First-principles data

r2SCAN run on Ba3AlSb3 (Cmce) finished: E_f = -1.14 eV per atom
r2SCAN+rVV10 run on monoclinic As6NiRh (C2/m) finished: E_f = -0.33 eV per atom
r2SCAN run on orthorhombic MoV (Cmmm), (131) surface finished: work function φ = 4.00 eV
r2SCAN+rVV10 run on trigonal Li3Te8Tm4 (P-3m1) (remark: 4f moments left out) finished: magnetic moment = 0.00 μ_B/atom
r2SCAN+rVV10 run on rhombohedral AlCa2Pd3 (R-3m) finished: E_f = -0.80 eV per atom
r2SCAN run on rhombohedral S8Ti4Tl (R-3m) finished: magnetic moment = 0.00 μ_B/atom
r2SCAN run on orthorhombic Au5Cr (Cmmm) finished: G = 30 GPa, Young's modulus E = 84 GPa
r2SCAN+rVV10 run on tetragonal Al2GeTe (I-42d), (102) surface finished: surface energy = 0.83 J m-2
r2SCAN run on cubic AgN32Nb31 (Pm-3m) finished: calculated E_gap = 0.00 eV
r2SCAN run on tetragonal Cu2HPd2 (P4/mmm) finished: magnetic moment = 0.00 μ_B/atom
r2SCAN run on tetragonal B2Ir5Mg3 (P4/mbm) finished: elongation of the Wulff shape = 1.18, flatness of the Wulff construction = 1, Wulff area ratio A_{hkl}/A_total for the dominant form = 36.2 %, surface energy weighted by Wulff facet area fractions = 1.97 J m-2, formation energy of a 5-nanometer particle = -0.280 eV per atom, sphericity of the Wulff shape = 0.95
r2SCAN run on TiFeCoGe (F-43m) finished: calculated E_gap = 0.00 eV
RPBE run on tetragonal AsPd5Tl (P4/mmm), (110) surface, slab: large finished: ΔE_H (RPBE) = -0.34 eV, ΔE_S (RPBE) = -1.808 eV, RPBE adsorption energy difference E_ads(H) − E_ads(S) = 1.47 eV
r2SCAN run on tetragonal Co2Ge2Nd (I4/mmm) finished: E_f = -0.55 eV per atom
r2SCAN run on orthorhombic As2BaPt (Cmcm) finished: E_f = -0.97 eV per atom
a hybrid's calculation of manganese's light (HSE06 ΔSCF on r2SCAN+U's structure, scaled to measurement) run on rhombohedral MgO3Zr (R32) finished: E_em(Mn²⁺) = 1.792 eV
r2SCAN run on Mg2PN3 (Cmc21) finished: m_e* = 0.41 mₑ
r2SCAN run on monoclinic CN2Sc6 (C2/m) (remark: 86% if the elements aren't told apart) finished: Wulff area ratio A_{hkl}/A_total for the dominant form = 57 %
r2SCAN run on Ti6CN (P-31c) finished: G = 49 GPa, Young's modulus E = 133 GPa
r2SCAN run on orthorhombic Al2Pd5Si (Pnma), treated as non-magnetic finished: average volume per atom = 14.2 Å3/atom
r2SCAN run on A15 SbV3, (321) surface finished: surface energy = 2.31 J m-2
r2SCAN run on hexagonal CaGeRh6Sb3 (P-6m2) finished: magnetic moment = 0.00 μ_B/atom
r2SCAN+rVV10 run on BaAg2SiSe4 (I-42m) finished: density ρ = 5.61 g/cm^3, decomposition energy (negative if stable) = -10 meV/atom, cohesion energy = 3.93 eV per atom; vs measured: density 5.631 g/cm³ (tetragonal, calculated from X-ray cell)
HSEsol run on chalcopyrite P2SiZn, treated as non-magnetic finished: E_f = -0.39 eV per atom; vs measured: P2SiZn (I-42d): formation enthalpy -123.9 kJ/mol, or -0.321 eV/atom